First-principles data

crystal, space group, system, theory, atomic volume [A^3/atom], experiment
CuCo2AlO4, C2/m, at 6 GPa, PET-OMAD-S (machine-learned potential), 9.5, -
hexagonal Y₂In, #194, -, PET-MAD-S 1.6 (machine-learned potential), 28.2, volume 28.26 Å³/atom (diffraction)
beta-gallium mononitride, -, -, PET-OMat-S (machine-learned potential), 11.8, GaN (P63mc): volume 11.52 Å³/atom (diffraction)
tetragonal strontium tin oxide, #140, -, PBEsol+D3(BJ), 13.0, SrSnO3 (Pnma): volume 13.13 Å³/atom (diffraction)
hexagonal CoAg, #187, -, PBE, 14.6, -
hexagonal LaPt₅, #191, -, PBEsol, 18.3, volume 18.42 Å³/atom (diffraction)
tetragonal TiHfCN, #123, -0.8% (100) biaxial strain, PBEsol, 10.7, -
trigonal GaAl₂N₃, #156, +1% (0001) biaxial strain, PET-OMAD-S (machine-learned potential), 10.9, -
monoclinic copper(I) chromite, #12, -, SevenNet-0 (machine-learned potential), 11.5, CuCrO2 (R-3m): volume 10.91 Å³/atom (diffraction)
cubic mercuric phosphide, #224, -, PBE, 25.8, -
Sc3InN4, P2/m, -, PET-OMat-S+D3(BJ) (machine-learned potential), 11.6, -
tetragonal manganous oxide, #119, -0.75% (001) biaxial strain, rigid-ion Morse (force field), 13.9, unstrained MnO (Fm-3m): volume 10.97 Å³/atom (diffraction)
L10 AlMn, -, -, PBE, 13.2, -
ScAlN2, P3m1, -, SevenNet-0 (machine-learned potential), 12.5, -
orthorhombic Ga₆P₂AsSb₃, #25, -, PBE+D4, 24.8, -
rhombohedral yttrium orthochromite, #167, -1.5% (0001) biaxial strain, PBE, 10.9, -